Computed values

r2SCAN+rVV10 run on Pd2Pt2SeS3 (P-4m2), (100) surface finished: work function = 5.6 eV
DFT (PBE) run on Y-Mg-Pb compound YMgPb (I4/mmm), (001) surface finished: work function = 3.3 eV
r2SCAN+rVV10 run on Ba-Bi compound BaBi₃ (Pm3̄m), (111) surface finished: work function = 3.4 eV
r2SCAN meta-GGA run on palladium platinum silicide PdPtSi (Pnma), (112) surface finished: work function = 5.1 eV
r2SCAN+rVV10 run on Sr-Al compound SrAl₄ (I4/mmm), (100) surface finished: work function = 3.7 eV [experiment: SrAl4 (body-centred tetragonal, I4/mmm): work function = 3.05 eV (film, (001) face, UPS secondary electron cutoff)]
r2SCAN+rVV10 run on lanthanum platinum germanide LaPtGe (I4₁md), (110) surface finished: work function = 3.6 eV
r2SCAN meta-GGA run on cubic ReO₃, (100) surface finished: work function = 5.9 eV [experiment: ReO3 (Pm-3m): work function = 6.75 eV (polycrystalline thin film)]
DFT (PBE) run on Ca3SiO (Pm-3m), (110) surface finished: work function = 1.8 eV
r2SCAN+rVV10 run on Ac-Ru-Al compound Ac₂RuAl (Pmmn), (001) surface finished: work function = 2.5 eV
r2SCAN meta-GGA run on Ba-Ni-Ga compound BaNi₂Ga₃ (Cmcm), (110) surface, NSP calculation finished: work function = 2.6 eV
r2SCAN+rVV10 run on beta-ZrSi (Cmcm), (111) surface finished: work function = 4.2 eV
DFT (PBE) run on ThPa3 (Pm-3m), (110) surface finished: work function = 3.3 eV